First-principles data

## CdZn4SSe4 (Imm2, #44)
PET-OMat-S (machine-learned potential) results
formation enthalpy: -0.70 eV per atom

## In3GaP3Sb (Pmm2, #25)
DFT-HSE06 results
computed minimum direct band gap: 0.614 eV

## Tl4Ga4SSe7 (Pm)
PET-MAD-S 1.6+D3(BJ) (machine-learned potential) results
VRH shear modulus G: 16.71 GPa
Young's modulus (Voigt–Reuss–Hill average): 42.18 GPa
VRH Poisson's ratio: 0.262

## LaBiAl2O6 (I-42m, #121), -1.5% [001] uniaxial strain
SevenNet-0 (machine-learned potential) results
atomic volume: 11.0 Å^3/atom

## Sr4V3RuO12 (Im-3m, #229)
PBE+U results
max. atomic spin moment ms: 1.130 μB

## cobalt(II) selenide (P63/mmc, #194), P = 3 GPa
SevenNet-0 (machine-learned potential) results
atomic volume: 14.2 Å^3/atom
lab value: CoSe (P63/mmc) at ambient pressure: volume = 15.12 Å³/atom (diffraction)

## HgNiAs2O7 (C2/c, #15)
DFT-r2SCAN results
net magnetization: 0.18 μB per atom

## CdI2-type magnesium bromide (P-3m1, #164), under biaxial strain of +1% in the (0001) plane, other dimensions fixed
HSE06@PBE results
computed E_gap: 5.43 eV
lab value: unstrained MgBr2 (P-3m1): band gap = 8.2 eV

## Zn4S3O (Cm, #8), biaxially strained by +2.4% in the (010) plane
DFT-PBEsol results
computed minimum direct band gap: 0.402 eV

## strontium stannate (P4/mbm, #127), biaxially strained by +1.6% in the (001) plane
MACE-MPA-0 (machine-learned potential) results
atomic volume: 14.0 Å^3/atom
lab value: unstrained SrSnO3 (Pnma): volume = 13.13 Å³/atom (diffraction)

## γ-zirconium monohydride
WC results
mean density of states in a window of roughly ±0.2 eV centred on EF: 0.548 states/eV per atom
average Fermi velocity: 3.511 10⁵ m/s

## SnGe4Si (Imm2, #44), biaxially strained by -2% in the (001) plane
SevenNet-l3i5 (machine-learned potential) results
atomic volume: 24.3 Å^3/atom

## GeBiSbSe4 (R3m, #160)
DFT (LDA) results
unit-cell parameter a: 3.834 Å
c-axis length: 38.98 Å
density ρ: 7.223 g/cc
average distance from each atom to its closest neighbor: 2.750 Å
shortest Se–neighbor distance in the first coordination shell: 2.646 Å
maximum distance from Se to its first-shell neighbors: 3.001 Å

## Ta2NbN3 (P-62m), at 4 GPa
DFT-PBEsol results
atomic volume: 11.1 Å^3/atom

## θ-tantalum nitride (P-6m2, #187), biaxially strained by -1.5% in the (0001) plane
DFT-PBEsol results
out-of-plane strain normal to (0001): 0.590 %

## RuPdZnPb (P4mm, #99), biaxially strained by +0.8% in the (001) plane
DFT-PBEsol results
atomic volume: 16.2 Å^3/atom